Computed values

Within r2SCAN meta-GGA, tetragonal Al1 Li1 Mg1 P2 [#115] is found to have a D_calc of 2.12 g/cm³ and a cohesive energy per atom of 3.43 eV per atom. As measured, Ta2O5 (Pmmm) has a volume of 12.73 Å³/atom (diffraction). Within HSEsol, Ta2O5 [Fm-3m] is found to have an average volume per atom of 15.8 Å³ per atom. Experiment gives Cu1 In1 Se2 (I-42d) a cohesive energy of 3.239 eV per atom (mass spectrometry). Experiment gives Cu1 In1 Se2 (chalcopyrite, I-42d) a density of 5.65 g/cm³. monoclinic Cu1 In1 Se2 [#10] was studied in r2SCAN+rVV10, where its D_calc equals 5.72 g/cm³ and its cohesive energy per atom equals 3.53 eV per atom. Within DFT (PBEsol), delafossite AgNiO2 [#166] is found to have a net spin moment of 0.00 Bohr magnetons per atom. orthorhombic ordered K0.5Na2.5As [#71] was studied in HSE06 with spin-orbit coupling, where its offset of the lowest direct bandgap above the fundamental bandgap (HSE06 hybrid functional with spin–orbit interaction) equals 0.00 eV and its decrease in the HSE06 bandgap on including SOC equals 0.04 eV. Within r2SCAN meta-GGA, Zr6Pd2Au [I4/mmm] is found to have a shear modulus G of 49 GPa and a Young's modulus (Y) of 131 GPa. trigonal As3 Cs1 Hf2 [#164] was studied in r2SCAN+rVV10, where its average volume per atom equals 25.2 Å³ per atom. Within r2SCAN meta-GGA, an orthorhombic Cu1 Ge1 Ti1(001) slab [#62] is found to have a γ_surf of 1.78 J/m2. a rhombohedral Hf3 N2 Sn2(0001) slab [#166] was studied in r2SCAN meta-GGA, where its γ_surf equals 0.42 J/m2. trigonal B3 C2 N5 [#156] (scheme: MBD-FI, parts: layers) was studied in HSE06+MBD-FI (on r2SCAN+rVV10's structures, with its gain from restacking), where its interlayer binding energy (HSE06+MBD-FI) equals 77.0 meV Å⁻². As measured, F4 V1 (P21/c) has a formation enthalpy of -1343 kJ/mol (298 K). Within r2SCAN+U+rVV10, monoclinic F4 V1 [#15] is found to have a formation energy of -2.96 eV per atom. orthorhombic Bi3 O7 Sn1 [#20] was studied in HSE06 hybrid DFT, where its theoretical direct band gap equals 0.75 eV. tetragonal As2 Be1 Si1 [#115] was studied in r2SCAN meta-GGA, where its average volume per atom equals 18.9 Å³ per atom. SnB4O7 [Cc] was studied in r2SCAN meta-GGA, where its net spin moment equals 0.00 Bohr magnetons per atom. Within r2SCAN meta-GGA, the (0001) surface of Co18Ni14IrCu11 [R-3m] is found to have a r2SCAN energy change on adsorption of CH4 without dissociation of -0.09 eV. Within r2SCAN meta-GGA, a neutral vacancy on the Se sublattice in rhombohedral Cd2 P2 Se2 Sr3 [#166] (Se-rich regime) is found to have a formation enthalpy of 5.13 eV. Within r2SCAN meta-GGA, orthorhombic O8 Ru2 Ta1 W1 [#44] is found to have an average volume per atom of 11.0 Å³ per atom. rhombohedral Ir1 Pt1 Sb2 Sc1 Zr1 [#160] was studied in HSE06 hybrid DFT, where its theoretical band gap equals 1.56 eV. Within r2SCAN meta-GGA, cubic Mg3 O12 Pb1 Ti4 [#204] is found to have a net spin moment of 0.00 Bohr magnetons per atom. Within r2SCAN meta-GGA, tetragonal Al1 La1 O6 Sr1 Ti1 [#100] is found to have an average volume per atom of 11.4 Å³ per atom. Within r2SCAN meta-GGA, tetragonal Si1 Tc1 W8 [#99] is found to have a bulk modulus B of 308 GPa. trigonal B1 Hf5 N3 [#156] was studied in r2SCAN meta-GGA, where its D_calc equals 12.97 g/cm³, its E_hull (compound itself excluded from the hull) equals 117 meV/atom, its cohesive energy per atom equals 7.22 eV per atom and its total DOS at the Fermi energy equals 0.40 per eV per atom. Within r2SCAN meta-GGA, tetragonal ordered Ta2W9Sb0.5P0.5 [#99] is found to have a shear modulus G of 133 GPa and a Young's modulus (Y) of 337 GPa. Co12Ni9Te4 [P4mm] was studied in r2SCAN meta-GGA, where its bulk modulus B equals 109 GPa. Within r2SCAN meta-GGA, cubic Ba3 Ge2 K1 O12 Ta2 [#224] is found to have an average volume per atom of 13.0 Å³ per atom. Within DFT (PBEsol), hexagonal N20 Si8 Ta6 Tl1 W2 [#187] is found to have a theoretical band gap of 0.00 eV. triclinic Cs2 O10 Ti3 Y2 [#2] was studied in r2SCAN+U+rVV10, where its net spin moment equals 0.00 Bohr magnetons per atom. Within r2SCAN meta-GGA, orthorhombic Na1 Rh1 Si1 [#62] is found to have a bulk modulus B of 104 GPa. Within r2SCAN+rVV10, Ag30Cu4Te3I32 [P2] is found to have a D_calc of 5.58 g/cm³, an E_hull (compound itself excluded from the hull) of 79 meV/atom, a cohesive energy per atom of 2.57 eV per atom and a total DOS at the Fermi energy of 0.14 per eV per atom. Within r2SCAN+rVV10, an orthorhombic O3 Pt1 Sr2(112) slab [#44] (remark: may be polar) is found to have a γ_surf of 1.26 J/m2. Within r2SCAN meta-GGA, hexagonal C2 Mo1 V1 [#194] is found to have a shear modulus G of 229 GPa and a Young's modulus (Y) of 554 GPa. rhombohedral Al3 F12 Sc1 [#167] was studied in r2SCAN meta-GGA, where its bulk modulus B equals 32 GPa.